Computed values

Si1 Tc1 W1 in No. 62
functional: r2SCAN meta-GGA
density: 12.05 g/cm³
cohesive energy: 6.43 eV/atom
DOS at the Fermi level: 0.744 per eV per atom

NaIn4PbSb3 in P-43m
functional: r²SCAN+rVV10
net spin moment: 0.00 μB/atom

Al3 Mn5 V8 in No. 160
functional: r2SCAN meta-GGA
B0: 96 GPa

W2O5 in Cmcm
functional: r²SCAN+U
calculated minimum direct band gap: 2.66 eV

GaTiSbO6 in P321
functional: r²SCAN+rVV10
net spin moment: 0.00 μB/atom

L12 TiNi₃ in No. 221
functional: r2SCAN meta-GGA
density: 8.16 g/cm³
E_hull (compound itself excluded from the hull): 17 meV atom⁻¹
cohesive energy: 5.11 eV/atom
DOS at the Fermi level: 0.18 per eV per atom

Au1 Mg2 Zr1 in No. 26
functional: r2SCAN meta-GGA
V/N: 20.2 Å³/atom

Cr2 Mg2 S5 in No. 26
functional: r²SCAN+rVV10
density: 3.16 g/cm³
E_hull (compound itself excluded from the hull): 21 meV atom⁻¹
cohesive energy: 4.28 eV/atom

Mn(SH)Br in Pmn21
functional: r²SCAN+rVV10
density: 3.76 g/cm³
E_hull (compound itself excluded from the hull): -11 meV atom⁻¹
cohesive energy: 3.40 eV/atom

Nb2 S4 V1 in No. 51
functional: r2SCAN meta-GGA
calculated minimum direct band gap: 0.27 eV

Cr2 Ga4 Lu1 in No. 139, double counting: fixed, bands: r2scan, kelvin: 600
functional: r²SCAN+DMFT at 600 K with a fixed double counting
magnetic-ion PDOS normalized to the total DOS at the poorer DMFT gap edge (0 when the gap is absent or determined by a wide band): 0.00 %

Ca1 Cl1 O3 Sc1 Sr1 in No. 129
functional: r²SCAN+rVV10
V/N: 15.7 Å³/atom

Li1 O6 Pa1 U1 in No. 60
functional: HSE06 hybrid DFT
enthalpy of formation: -3.26 eV/atom

Mo1 N6 W2 in No. 63
functional: HSE06 hybrid DFT
calculated E_gap: 1.70 eV

Ge2 O7 W1 in No. 5
functional: r²SCAN+rVV10
net spin moment: 0.00 μB/atom

reidite (zirconium silicate) in No. 88
functional: r2SCAN meta-GGA
V/N: 9.9 Å³/atom
lab value: volume 10.09 Å³/atom (diffraction)